Q: What does DFT-PBEsol give for CuNiO2 (space group C2/m) (spins 120° spiral)?
A: The net magnetic moment μ is 0.0 μ_B/atom.

Q: What does mBEEF give for Au<sub>5</sub>Ti<sub>3</sub> (space group P4/mmm) (+2.25% shear strain between [001] and [100])?
A: The net magnetic moment μ is 0.3 μ_B/atom.

Q: What does DFT-r2SCAN give for SnIn<sub>3</sub>Ni<sub>12</sub> (space group P4/mmm)?
A: The net magnetic moment μ is 0.2 μ_B/atom.

Q: What does DFT-HSE06 give for MnCu<sub>2</sub>Cl<sub>4</sub> (space group I-4)?
A: The net magnetic moment μ is 0.7 μ_B/atom.

Task: estimate the DFT (LDA) result for iron carbide (space group P6<sub>3</sub>22) (-1.5% biaxial strain in the (0001) plane).
Answer: net magnetic moment μ 1.2 μ_B/atom
In the lab, unstrained Fe3C (cementite, Pnma) shows a saturation moment per atom of 1.2 μB (291 K, average per Fe atom at 18 C).

Task: estimate the DFT (LDA) result for Ni<sub>7</sub>FeB<sub>4</sub> (space group Cmm2) (+4.5% shear strain between [001] and [010]).
Answer: net magnetic moment μ 0.2 μ_B/atom

Task: estimate the DFT-PBEsol result for Ni<sub>7</sub>PdPtFe<sub>3</sub> (space group Pmmm) (+5.4% shear strain between [010] and [001]).
Answer: net magnetic moment μ 1.1 μ_B/atom

Q: What does PBEsol+SOC give for MnCu<sub>2</sub>SiS<sub>3</sub>Se (space group Cm) (at 7.5 GPa)?
A: The net magnetic moment μ is 0.6 μ_B/atom.

Task: estimate the DFT-r2SCAN result for AlGa<sub>4</sub>Fe (space group I4/mcm) (+2% uniaxial strain along [110]).
Answer: net magnetic moment μ 0.3 μ_B/atom

Task: estimate the DFT-PBEsol result for PtMn<sub>5</sub> (space group Cmmm) (+1.12% shear strain between [001] and [100]).
Answer: net magnetic moment μ 0.0 μ_B/atom

Q: What does DFT (LDA) give for Co4PdPt3 (space group P-6m2)?
A: The net magnetic moment μ is 1.1 μ_B/atom.

Q: What does r2SCAN+D3(BJ) give for C30H15IN9 (space group P1) (at 3 GPa) (remark: doubtful: the cell isn't fully relaxed)?
A: The net magnetic moment μ is 0.0 μ_B/atom.

Q: What does r2SCAN+SOC give for Fe<sub>2</sub>Y (space group Fd-3m)?
A: The net magnetic moment μ is 1.2 μ_B/atom.
Experiment gives it a saturation moment per atom of 1 μB (10 K, saturation magnetisation).

Q: What does DFT-PBEsol give for thortveitite-type manganese pyroarsenate (spins ferromagnetic)?
A: The net magnetic moment μ is 0.9 μ_B/atom.

Q: What does DFT-PBEsol give for Cr2P2O7 (space group C2/m)?
A: The net magnetic moment μ is 0.7 μ_B/atom.

Task: estimate the DFT-PBEsol result for Ni<sub>10</sub>Pd<sub>4</sub>CoFe (space group C2/m) (+1% uniaxial strain along [010]).
Answer: net magnetic moment μ 0.7 μ_B/atom

Q: What does WC give for Ru<sub>2</sub>NdAsP (space group I4mm)?
A: The net magnetic moment μ is 0.7 μ_B/atom.

Task: estimate the DFT-r2SCAN result for Au<sub>5</sub>Cr (space group Cmmm).
Answer: net magnetic moment μ 0.7 μ_B/atom

Task: estimate the LDA+SOC result for Co3Ni (space group R-3m).
Answer: net magnetic moment μ 1.3 μ_B/atom

Task: estimate the DFT-PBEsol result for MnCrSb<sub>2</sub>O<sub>8</sub> (space group Cmmm).
Answer: net magnetic moment μ 0.6 μ_B/atom

Task: estimate the rev-vdW-DF2 result for Ta2VSnSe8 (space group P3m1) (-2% uniaxial strain along [11-20]).
Answer: net magnetic moment μ 0.1 μ_B/atom

Q: What does DFT-HSE06 give for GaPu (space group R-3m) (remark: not the ground state)?
A: The net magnetic moment μ is 2.4 μ_B/atom.

Q: What does rev-vdW-DF2+SOC give for Co<sub>5</sub>Cr (space group P4/mmm)?
A: The net magnetic moment μ is 1.0 μ_B/atom.

Q: What does AM05 give for RuNiF<sub>6</sub> (space group P312) (-2% uniaxial strain along [1-100])?
A: The net magnetic moment μ is 0.5 μ_B/atom.